Calculated properties

Calculations on a (010) slab of Ga3As2Sb (Imm2, #44) (18.5 Å thick) with PBEsol yield a VBM depth below vacuum of 4.54 eV. Calculations on the (11-20) surface of rhombohedral Bi (R-3m) (6.9 Å film) with LDA yield a VBM depth below vacuum of 4.69 eV. With HSE06, we obtain for a thin film exposing the (001) face of CsCl (cesium chloride) (ca. 14 Å thick, outermost cesium exchanged for thallium) a VBM depth below vacuum of 6.83 eV. With PBE, we obtain for a sheet of Cd2Br3Cl a VBM depth below vacuum of 7.50 eV. Calculations on a free-standing 2D crystal of ZrSSe (P-3m1, #164) (4-layer stack) with revPBE yield a VBM depth below vacuum of 5.86 eV. With RPBE+D3, we obtain for a free-standing 2D crystal of BiTeCl (bismuth telluride chloride) (P63mc, #186) (2-layer stack) (remark: doubtful) a VBM depth below vacuum of 6.76 eV. Calculations on a free-standing 2D crystal of ZnMgBr4 (P2/m, #10) (1 ML) with HSE06+D3(BJ) yield a VBM depth below vacuum of 7.99 eV. With PBE0@PBE, we obtain for a free-standing 2D crystal of SnSSe (P3m1, #156) (2-layer stack) a VBM depth below vacuum of 6.82 eV. Calculations on a (010) slab of SnSi2Ge3 (Imm2, #44) (H-passivated thin film, t = 18.2 Å) with AM05 yield a VBM depth below vacuum of 3.98 eV. With PBEsol, we obtain for a (001) slab of TiO2 (titania) (Pnma, #62) (4.5 Å thick) a VBM depth below vacuum of 6.42 eV. Measurements on TiO2 (P42/mnm) find an ionisation energy of 7.36 eV (single crystal, (001) face, photoelectron spectroscopy). Calculations on a (100) slab of Sc2S2Se (I-4m2, #119) (7.6 Å thick) with r2SCAN yield a VBM depth below vacuum of 6.05 eV. With PBE, we obtain for a free-standing 2D crystal of Bi3Sb3SeS2Te6 (remark: doubtful) a VBM depth below vacuum of 4.90 eV. With PBE, we obtain for a (100) slab of ScGaO3 (C2/m, #12) (12.7 Å thick) a VBM depth below vacuum of 6.49 eV. With LAK, we obtain for a thin film exposing the (001) face of SrTe (strontium telluride) (slab thickness of about 13 Å) a VBM depth below vacuum of 4.79 eV. Calculations on the (010) surface of ZrGeO4 (Cmmm) (13.4 Å film) with r2SCAN yield a VBM depth below vacuum of 7.66 eV. With PBEsol, we obtain for a (110) slab of NaCl (table salt) (5.9 Å thick) a VBM depth below vacuum of 6.06 eV. When NaCl (Fm-3m) is measured, the ionisation energy is 9 eV.